Simulation summary

ordered Ba0.5Sr0.5TiO3 (Imm2), neutral Ti monovacancy, calculated in a cell of 30 atoms
functional: GGA-PBE
computed widest gap near the Fermi level: 2.273 eV
computed gap between filled and empty levels: 0.000 eV
observed: Ba0.5Sr0.5TiO3 (alloy, Pm-3m): optical gap = 3.96 eV (film)

Sn3N4 (P31c)
functional: revPBE
computed widest gap near the Fermi level: 0.369 eV
computed gap between filled and empty levels: 0.369 eV
observed: Sn3N4 (γ, spinel, Fd-3m): band gap = 1.55 eV

AlYO3 (P3m1)
functional: GGA-PBE
computed widest gap near the Fermi level: 2.602 eV
computed gap between filled and empty levels: 2.602 eV

ordered Ge0.25Si0.75O2 (Immm), Bi on the Si site (site 1 of 2), site fraction 1/9
functional: r²SCAN
computed widest gap near the Fermi level: 1.273 eV
computed gap between filled and empty levels: 0.000 eV

ordered Ge0.2Si0.8C (Cm), B on the C site (site 4 of 5), site fraction 1/15
functional: GGA-PBE
computed widest gap near the Fermi level: 1.235 eV
computed gap between filled and empty levels: 0.000 eV

ScLa3O6 (Amm2), F on the O site (next to 5 La, 2 O and 1 Sc), 8.33% F-doped
functional: B3LYP
computed widest gap near the Fermi level: 4.473 eV
computed gap between filled and empty levels: 0.000 eV
net spin moment of the cell: 1 μB
largest spin moment on one atom: 0.100 μB

P, Sb substituting for P in a sheet, 3.12% Sb
functional: HSE06@PBE
computed widest gap near the Fermi level: 2.539 eV
computed gap between filled and empty levels: 2.539 eV

ordered CuIn0.5Ga0.5O2 (P-3m1)
functional: WC
computed widest gap near the Fermi level: 0.422 eV
computed gap between filled and empty levels: 0.422 eV

ordered AlAs0.5Sb0.5 (R3m), neutral antisite Sb on the Al sublattice (next to 3 As and 1 Sb), calculated in a cell of 28 atoms
functional: DFT-LDA
computed widest gap near the Fermi level: 0.650 eV
computed gap between filled and empty levels: 0.650 eV

CoVSi (F-43m)
functional: HSE
computed widest gap near the Fermi level: 1.535 eV
computed gap between filled and empty levels: 1.535 eV

AlGaO3 (P1), neutral antisite Al on the Ga sublattice (6-fold site), calculated in a cell of 30 atoms
functional: HSE06@PBE
computed widest gap near the Fermi level: 5.138 eV
computed gap between filled and empty levels: 5.138 eV
observed: AlGaO3 (alloy, R-3c): band gap = 6.45 eV (film, XPS energy-loss onset)

Zn4CdMgO6 (Cm)
functional: HSE06@PBE
computed widest gap near the Fermi level: 2.361 eV
computed gap between filled and empty levels: 2.361 eV

AgCuI2 (P3m1), neutral I vacancy (next to 1 Ag and 3 Cu), 36-atom cell
functional: rVV10
computed widest gap near the Fermi level: 0.496 eV
computed gap between filled and empty levels: 0.000 eV

TiO2 (C2)
functional: HSE
computed widest gap near the Fermi level: 5.140 eV
computed gap between filled and empty levels: 5.140 eV
observed: TiO2 (phase not stated): band gap = 3.2 eV (bulk)

ordered W0.5Mo0.5S2 (R3m), neutral Li interstitial, calculated in a cell of 24 atoms
functional: GGA-PBE
computed widest gap near the Fermi level: 0.753 eV
computed gap between filled and empty levels: 0.000 eV
observed: W0.5Mo0.5S2 (R3m): optical gap = 1.87 eV (nanostructure, 1 layer, 295 K, reflectance contrast)

ordered Mg0.25Cd0.25Zn0.5S (P3m1), neutral S monovacancy (next to 1 Cd and 3 Zn), calculated in a cell of 32 atoms
functional: HSE06@PBE
computed widest gap near the Fermi level: 2.164 eV
computed gap between filled and empty levels: 2.164 eV